## Cd$_2$Pb [Fm$\bar{3}$m, cubic]
r2SCAN results
remark: without LO-TO splitting
top zone-centre optical mode: 88 1/cm

## SrBrCl [Cmmm, orthorhombic]
PET-MAD-S 1.6 (machine-learned potential) results
remark: without LO-TO splitting
top zone-centre optical mode: 225 1/cm

## TaRuNiSi$_3$ [R3m, rhombohedral]
PET-OMat-S (machine-learned potential) results
remark: without LO-TO splitting
top zone-centre optical mode: 324 1/cm

## W$_2$RuPt [P4/mmm, tetragonal]
PBEsol results
remark: without LO-TO splitting
top zone-centre optical mode: 215 1/cm

## ScInAl$_2$O$_6$ [P$\bar{3}$m1, trigonal]
SevenNet-l3i5+D3(BJ) (machine-learned potential) results
remark: without LO-TO splitting
top zone-centre optical mode: 757 1/cm

## C6H8N2O2 [P21/c], at 6 GPa
rVV10 results
remark: without LO-TO splitting
top zone-centre optical mode: 3144 1/cm

## ordered Ta$_{0.5}$Nb$_{0.5}$Co$_3$ [Pmm2, orthorhombic]
PBEsol results
remark: without LO-TO splitting
top zone-centre optical mode: 280 1/cm

## Hg$_3$ZnSTe$_3$ [R3m, rhombohedral]
PBEsol results
remark: without LO-TO splitting
top zone-centre optical mode: 247 1/cm

## Ir$_6$Pt [C2/m, monoclinic]
MACE-MPA-0 (machine-learned potential) results
remark: without LO-TO splitting
top zone-centre optical mode: 166 1/cm

## W$_6$Ni$_7$ [R$\bar{3}$m, rhombohedral]
PET-OMat-S (machine-learned potential) results
remark: without LO-TO splitting
top zone-centre optical mode: 385 1/cm

## FeNi$_5$ [Cmmm, orthorhombic]
PET-OMat-S (machine-learned potential) results
remark: without LO-TO splitting
top zone-centre optical mode: 280 1/cm

## Ta$_2$CoB$_2$ [Immm, orthorhombic]
PET-OMat-S (machine-learned potential) results
remark: without LO-TO splitting
top zone-centre optical mode: 553 1/cm

## Nb2CuAl3 [R-3m]
PBEsol results
remark: without LO-TO splitting
top zone-centre optical mode: 541 1/cm

## C$_3$H$_9$Br$_2$IS [C2/c, monoclinic], at 4 GPa
PBEsol results
remark: without LO-TO splitting
top zone-centre optical mode: 3123 1/cm

## RuPb$_2$ [P4/mmm, tetragonal]
PBEsol results
remark: without LO-TO splitting
top zone-centre optical mode: 145 1/cm

## MgZnSeTe [R3m, rhombohedral]
PBEsol results
remark: without LO-TO splitting
top zone-centre optical mode: 307 1/cm

## CoAgNi$_6$ [P2/m, monoclinic]
EAM (force field) results
remark: without LO-TO splitting
top zone-centre optical mode: 308 1/cm

## Hf$_2$TiN [Cmmm, orthorhombic]
PET-MAD-S 1.6 (machine-learned potential) results
remark: without LO-TO splitting
top zone-centre optical mode: 637 1/cm

## InSnSe [R-3m]
SevenNet-l3i5+D3(BJ) (machine-learned potential) results
remark: without LO-TO splitting
top zone-centre optical mode: 211 1/cm

## MgLi$_3$ [Pm$\bar{3}$m, cubic]
LDA results
remark: without LO-TO splitting
top zone-centre optical mode: 382 1/cm

## CS$_2$ [Cmce, orthorhombic]
r2SCAN+D3(BJ) results
remark: without LO-TO splitting
top zone-centre optical mode: 1575 1/cm
experiment: highest zone-centre phonon = 1530 cm⁻¹ (ATR infrared)

## SrLa$_2$Te$_2$F$_4$ [I4/mmm, tetragonal]
r2SCAN results
remark: without LO-TO splitting
top zone-centre optical mode: 360 1/cm

## Ti2IrAl3 [Cmmm]
MACE-MPA-0 (machine-learned potential) results
remark: without LO-TO splitting
top zone-centre optical mode: 313 1/cm

## Ba$_2$CN$_2$Cl$_2$ [C2/m, monoclinic]
r2SCAN results
remark: without LO-TO splitting
top zone-centre optical mode: 2042 1/cm